Crystal  Space group  System  Method  Remark  Result  experiment
In₂GaP₃  Cmc2₁  -  DFT-LDA  -  bulk modulus 77 GPa  -
yttria  R-3c  -  DFT (PBEsol)  -  volume 14.3 Å³/atom  Y2O3 (Ia-3): volume = 14.87 Å³/atom (diffraction)
Sn₂ZnO₃  P2₁/m  -  PBE+D3(BJ)  -  lattice constant a 5.983 Å; lattice constant b 4.018 Å; lattice constant c 8.687 Å; density 5.638 g/cm³; mean distance to the nearest neighbour 2.112 Å; β of the conventional cell 98.38 °  -
Ti₂FeCo₂Ga  Cmcm  -  DFT-LDA  doubtful: it includes the strain energy of another functional's geometry  energy of mixing from Ti2Fe3Ga and Ti2Co3Ga in the P63/mmc structure 25.11 meV/atom  -
GeSi₂C₂Sn  I-4m2  As replacing Sn, 1/5 substitution  revTPSS  -  density of states within about 0.4 eV of the Fermi level 0.118 states/eV per atom  -
Zn₂BiNbN₄  Pm  -0.75% biaxial strain in the (010) plane, indexed on the ordered cell  DFT (PBEsol)  -  lattice constant a 5.290 Å; lattice constant b 3.196 Å; lattice constant c 6.142 Å  -
SnC₂Si₉  Cm  -  r2SCAN meta-GGA  -  formation energy 0.43 eV/atom  -
ZrTaCN  P3m1  (11-20) surface plane, 4.7-Å-thick slab  DFT (PBE)  -  density of states within about 0.2 eV of the Fermi level 0.710 states/eV per atom  -
Si₂GeC  P-4m2  -  PET-MAD-S 1.6 (machine-learned potential)  -  volume 15.0 Å³/atom  -
RuNi₂Si₆  Immm  -  r2SCAN meta-GGA  -  calculated band gap 0.00 eV  -
HfAl  -  (11-20) slab, approx. thickness 8 Å, Lu instead of the outermost Al  r2SCAN meta-GGA  -  work function 3.09 eV  -
FeNiAs₄  R-3m  (11-20) surface plane, 6.1-Å-thick slab  DFT (PBEsol)  doubtful  work function 4.90 eV  -
Au3In  Pmmn  -  DFT (PBEsol)  -  volume 17.9 Å³/atom  volume = 17.98 Å³/atom (diffraction)
SnSi₂Ge₃  Pmn2₁  (100) surface plane, 6.1-Å-thick slab passivated with hydrogen  r2SCAN meta-GGA  -  electron affinity 3.16 eV  -
Zr₃WRu₂Si₃  Amm2  -  DFT (PBE)  -  volume 16.3 Å³/atom  -
TiNbAl₆  P4/mmm  Zn replacing Al (next to 8 Al and 4 Nb), 1/24 substitution  r2SCAN meta-GGA  -  density of states within about 0.4 eV of the Fermi level 0.334 states/eV per atom  -
Mo  Im-3m  (001) surface, 11.0 Å film  MEAM (force field)  -  surface energy 2.94 J/m2  Mo (Im-3m): mean surface energy = 1.96 J/m² (at melting point)
layered hexagonal AlN  P63/mmc  (0001) surface, 10.5 Å film  DFT (PBE)  -  surface energy 0.78 J/m2  -
CaBe₂Ge₂  P4/nmm  (100) surface plane, 10.1-Å-thick slab  PBEsol+D3(BJ)  -  density of states within about 0.2 eV of the Fermi level 0.343 states/eV per atom  -
Nb₄AsP₃  Cc  S replacing P (site 2 of 3), 1/12 substitution  DFT (PBE)  -  substitution energy -0.13 eV  -
SnGeS₂Se₂  Pm  2D form, 1L  vdW-DF-C09  doubtful  electron affinity 5.49 eV  -
Ti5NiPd2Si8  Pm  -  DFT (PBEsol)  -  formation energy -0.63 eV/atom  -
HfTa₂C₃  P-3m1  -  DFT-LDA  doubtful: it includes the strain energy of another functional's geometry  formation energy -0.83 eV/atom  -
MgZn₅O₆  P3m1  neutral Zn interstitial, 36 atoms per supercell  DFT (PBE)  -  largest shift of a host atom 0.719 Å  -
ScAlN₂  P3m1  (11-20) surface plane, 5.0-Å-thick slab  DFT (PBEsol)  -  ionization energy 4.36 eV  -
AuCrS₂  R-3m  neutral S vacancy, 32 atoms per supercell  r2SCAN meta-GGA  -  net spin moment of the cell 0.000 μB; largest spin moment on one atom 2.991 μB  -
lanthanum yttrium oxide  P3m1  -  HSE06@PBE  -  calculated band gap 5.92 eV  -
half-Heusler MgCuSn  -  (110) surface plane, 6.5-Å-thick slab  PET-OMAD-S (machine-learned potential)  -  surface energy 0.95 J/m2  -
MnP-type ZrTe  Pnma  (100) surface, 14.8 Å film  optB88-vdW  doubtful: it includes the strain energy of another functional's geometry  surface energy 1.43 J/m2  -
CaPtSi3  I4mm  Ba substituting for Ca, 1 in 5  PET-OMat-S (machine-learned potential)  -  substitution energy 0.41 eV  -
In₄Sb₃As  P-43m  -  optB88-vdW  -  energy of mixing from InSb and InAs in the F-43m structure 14.39 meV/atom  -
BeZnTa₆Ga₂  Amm2  -  DFT (PBEsol)  -  formation energy -0.20 eV/atom  -